With GGA-PBE, we obtain for In3GaN4 [P3m1] (-2% biaxial strain in the (0001) plane) an energy relative to the unstrained cell of 9.981 meV/atom and a mean in-plane stress, positive in tension of -5.338 GPa.
Calculations on L12 Fe3Ni [Pm-3m] (+0.5% uniaxial strain along [001]) with GGA-PBEsol yield a density of 8.905 g/cm³, a mean distance to the nearest neighbour of 2.456 Å, a shortest distance from Ni to its first shell of neighbours of 2.456 Å, a longest distance from Ni to its first shell of neighbours of 2.464 Å and a mean transverse strain of -0.184 %.
With GGA-PBEsol, we obtain for manganese germanium nitride (MnGeN2) [P3m1, #156] (-2% isotropic strain within the (0001) plane) (remark: not the ground state) a density of states within about 0.2 eV of the Fermi level of 0.478 states/eV per atom, a mean Fermi velocity of 2.640 10⁵ m/s, a spin polarisation near the Fermi level of -49.56 % and a largest spin moment on one atom of 2.113 μB. Measurements on unstrained MnGeN2 (Pna21) find an ordered moment of 3.5 μB (for Mn, 298 K).
Calculations on bismuth sulfide (Bi2S3) [R-3m, #166] (-0.75% isotropic strain within the (0001) plane) with r²SCAN+D3(BJ) yield a strain normal to the (0001) plane of 0.798 %.
With GGA-PBEsol, we obtain for CoTi [Pm-3m] (at 6 GPa) (remark: doubtful; without LO-TO splitting) a highest zone-center phonon of 243 cm⁻¹.
Calculations on delafossite-type copper tantalum nitride (-3% axial strain along [1-100] at fixed cross-section) with GGA-PBE yield a calculated band gap of 0.34 eV. In experiments on unstrained CuTaN2 (delafossite, R-3m), the band gap is 1.5 eV (powder, diffuse reflectance).
With GGA-PBE, we obtain for CoIrAl2 [P4/mmm, #123] a formation energy of -0.76 eV per atom.
With PET-OMAD-S+D3(BJ) (machine-learned potential), we obtain for YSc2InN4 [I-4m2] (+2% biaxial strain in the (001) plane, other dimensions held) an energy relative to the unstrained cell of 12.74 meV/atom and a mean in-plane stress, positive in tension of 8.009 GPa.
With PET-OMAD-S (machine-learned potential), we obtain for GaB2N2P [Imm2, #44] (remark: doubtful: it relaxed to a cell whose proportions differ from the given one's by over 8%) a volume of 13.7 Å³ per atom.
With r2SCAN meta-GGA, we obtain for hcp Ir [P63/mmc] (at 5 GPa) a volume of 14.2 Å³ per atom. In the lab, Ir (Fm-3m) at ambient pressure shows a volume of 14.15 Å³/atom (diffraction).
With LAK, we obtain for Ba2TiSnO6 [P4/mmm, #123] (under uniaxial strain of +4.5% in the [110] direction) a volume of 14.2 Å³ per atom.
Calculations on zinc blende indium nitride with rev-vdW-DF2 yield a volume of 15.9 Å³ per atom. As measured, InN (P63mc) has a volume of 15.39 Å³/atom (diffraction).
Calculations on AlBN2 [P3m1, #156] with GGA-PBE (remark: without LO-TO splitting) yield a highest zone-center phonon of 1003 cm⁻¹.
With HSE06@PBE, we obtain for CdZn5S3Se3 [P3m1, #156] a calculated smallest direct gap of 2.106 eV.
With r²SCAN+D3(BJ), we obtain for PbMgBr2I2 [Pmm2, #25] a calculated smallest direct gap of 2.917 eV.
Calculations on Cu2CdSnTe2S2 [Fmm2, #42] (+2% isotropic strain within the (001) plane) with HSE06+D3(BJ)-ATM yield a calculated smallest direct gap of 0.527 eV.
Calculations on alpha-nickel(II) sulfide (under uniaxial strain of +2% in the [1-100] direction) with GGA-PBE (remark: doubtful) yield a mean Fermi velocity of 3.453 10⁵ m/s.
Calculations on tetragonal hafnium oxide (under uniaxial strain of -2% in the [001] direction) with GGA-PBEsol (remark: without LO-TO splitting) yield a highest zone-center phonon of 685 cm⁻¹. In experiments on unstrained HfO2 (P21/c), the highest zone-centre phonon is 773 cm⁻¹ (Raman scattering).
With r2SCAN meta-GGA, we obtain for ZrTiVN3 [P3m1, #156] (under uniaxial strain of -0.8% in the [1-100] direction) a calculated band gap of 0.00 eV.
With r2SCAN meta-GGA, we obtain for titanium dioxide (TiO2) [P4_2/nmc, #137] (remark: doubtful: the cell is unstable against strain in DFT) an elastic constant C11 of 277.5 GPa, an elastic constant C12 of 362.2 GPa, an elastic constant C13 of 65.81 GPa, an elastic constant C33 of 172.0 GPa and an elastic constant C44 of -136.9 GPa.
Calculations on Ba3Ti2O7 [Fmm2] (+1% biaxial strain in the (001) plane) with rigid-ion Morse (force field) (remark: doubtful) yield a volume of 14.5 Å³ per atom.
Calculations on TiCrB3 [Cmcm, #63] with optB88-vdW yield a magnetic moment of 0.22 μB per atom.
With PET-OMat-S (machine-learned potential), we obtain for ScIn3B3 [R3m] a formation energy of 0.45 eV per atom.
Calculations on Li8S3O [Pm-3m] with GGA-PBE yield a hole mass (harmonic mean over directions) of 0.790 m_e.
Calculations on Ta4OsFe2Ir [R-3m, #166] (under uniaxial strain of -1.2% in the [0001] direction) with GGA-PBEsol yield a lattice constant a of 4.423 Å, a lattice constant c of 21.31 Å, a density of 16.80 g/cm³, a mean distance to the nearest neighbour of 2.654 Å, a shortest distance from Os to its first shell of neighbours of 2.647 Å and a longest distance from Os to its first shell of neighbours of 2.695 Å.
With r²SCAN+D3(BJ)-ATM, we obtain for ZrPtS4 [P2/m] (-0.8% biaxial strain in the (100) plane) an energy relative to the unstrained cell of 1.256 meV/atom and a mean in-plane stress, positive in tension of -1.213 GPa.
With GGA-PBE, we obtain for Rb2MnTe2 [Ibam, #72] a magnetic moment of 1.00 μB per atom.
Calculations on BiPb2TaO6 [C2/m, #12] with GGA-PBE yield a calculated band gap of 1.69 eV.
With GGA-PBEsol, we obtain for PbRuAs2 [R3m, #160] a lattice constant a of 4.050 Å, a lattice constant c of 21.01 Å, a density of 7.645 g/cm³ and a mean distance to the nearest neighbour of 2.447 Å.
Calculations on ordered Ge0.25Si0.75O2 [C2/m, #12] (under biaxial strain of +2% in the (100) plane, other dimensions fixed) with WC yield a hole mass (harmonic mean over directions) of 1.283 m_e.
With r2SCAN meta-GGA, we obtain for LiAg3Ir2O6 [C2/m] a magnetic moment of 0.17 μB per atom.
With GGA-PBEsol, we obtain for platinum dialuminide (PtAl2) [Fm-3m, #225] (lattice parameters set to PtIn2 values) a density of states within about 0.2 eV of the Fermi level of 0.453 states/eV per atom, a mean Fermi velocity of 9.300 10⁵ m/s, a shear modulus (Hill average) of 30.94 GPa, a Young's modulus (Hill average) of 73.46 GPa, an elastic constant C11 of 73.66 GPa and an elastic constant C12 of 21.84 GPa.